Formula  Symmetry  Case  Theory  Remark  c-axis lattice thermal conductivity at room temperature [W m-1 K-1]  observed
NaTaO3  R-3  -  DFT (PBEsol)  doubtful  2.333  -
MgZn4S4Se  R3m  -  r2SCAN meta-GGA  doubtful  10.81  -
CdHg2S3  P3m1  -  r2SCAN meta-GGA  doubtful: two programs disagree under PBEsol  0.910  -
BeCdZn2Te4  P-4m2  -  r2SCAN meta-GGA  doubtful  4.822  -
r-boron nitride  -  -  r2SCAN+rVV10  doubtful  10.06  BN (hexagonal (α-BN), P63/mmc): thermal conductivity 2.9 W/(m K) (along c)
AlBN2  P-4m2  +1.5% biaxial strain in the (110) plane  r2SCAN meta-GGA  doubtful: two programs disagree under PBEsol  68.63  -
Ga2Al3As4Bi  R3m  -  DFT (PBEsol)  doubtful: two programs disagree under PBEsol  4.569  -
Mg2CdZnS4  R3m  -  DFT (PBEsol)  doubtful  1.253  -
2H-tin disulfide  -  +2.25% shear strain between [1-100] and [0001]  rev-vdW-DF2  doubtful: two programs disagree under rev-vdW-DF2  2.073  SnS2 (P-3m1): thermal conductivity 3.45 W/(m K) (nanostructure, 16 nm, in the basal plane, 295 K, microfabricated thermoelectric measurement platform)
wurtzite magnesium telluride  -  -  r2SCAN meta-GGA  doubtful: two programs disagree under PBEsol  18.27  -
AlSiSe  R-3m  -  r2SCAN+rVV10  doubtful  2.311  -
Mg3GeN3  R-3  -  DFT (PBEsol)  doubtful  3.482  -
GeSi2  I41/amd  -  r2SCAN meta-GGA  doubtful: two programs disagree under PBEsol  53.01  -
GaAl2N3  I4/mmm  at 10 GPa  DFT (PBEsol)  doubtful  29.03  -
AgCuHgSnS4  I-4  -  r2SCAN meta-GGA  doubtful  0.885  -
Cd7Se5Te2  R3m  -  DFT (PBEsol)  doubtful  3.990  -